## rutile nickel fluoride [P4₂/mnm, #136]
derived from harmonic phonons (r²SCAN+U, with PBE+U's Born charges) results
harmonic C_V per unit volume at 298 K from r2SCAN with a Hubbard U correction: 3.10 MJ/(m³·K)

## Pb₆O(BO₃)₃F [Pbcm, #57]
r²SCAN results
volume per atom: 16.5 A^3/atom

## Pd₂In₃Sn [Pmma, #51]
a learned potential, quasi-harmonic to first order, on a structure that the potential relaxed and DFT didn't results
MLIP-predicted CLTE at T = 300 K, averaged over the three axes: 14.1 ppm/K
mean linear thermal expansion coefficient from 300 to 1000 K predicted by a machine-learning potential: 14.4 ppm/K
thermodynamic Grüneisen parameter at 300 K computed with a machine-learned interatomic potential: 2.01
thermal pressure coefficient at 300 K from a machine-learning potential: 3.80 MPa/K
a-axis CTE at 300 K (MLIP): 13.9 ppm/K
coefficient of thermal expansion in the b direction at 300 K calculated with a machine learning interatomic potential: 13.9 ppm/K

## boron nitride [Amm2, #38]
r²SCAN, of the electrons alone results
birefringence: 0.531
index of refraction: 2.057
measured: BN (cubic, F-43m): refractive index = 2.12; BN (hexagonal layered (hBN), P63/mmc): size of the birefringence = 0.9 (single crystal, at 250 nm, optically negative, imaging spectroscopic ellipsometry)